formula & space group & method & high-frequency dielectric constant ε∞ (r2SCAN) & measured \\
\hline
Hf(CN2)2 & Pbcn & DFT (r2SCAN) & 4.30 & - \\
LiAlSe2 & Pna21 & DFT (r2SCAN) & 4.55 & - \\
La2MgPdO6 & P21/c & DFT (r2SCAN) & 5.51 & - \\
InSe3 (indium selenide) & No. 1 & DFT (r2SCAN) & 7.16 & - \\
leucophanite (NaCaBeSi2O6F) & - & DFT (r2SCAN) & 2.54 & - \\
CdAsP & No. 24 & DFT (r2SCAN) & 11.10 & - \\
double perovskite Ba2InSbO6 & - & DFT (r2SCAN) & 4.24 & - \\
rubidium lead iodide (RbPbI3) & No. 62 & DFT (r2SCAN) & 4.78 & RbPbI3 (Pnma): electronic permittivity 4.82 (film, refractive index from interference) \\
Sr2BiScO6 & P21/c & DFT (r2SCAN) & 4.42 & - \\
LaCuTe2 (lanthanum copper telluride) & No. 166 & DFT (r2SCAN) & 5.89 & - \\
orthorhombic lanthanum yttrium oxide & - & DFT (r2SCAN) & 4.25 & - \\
GaSI & No. 29 & DFT (r2SCAN) & 4.69 & - \\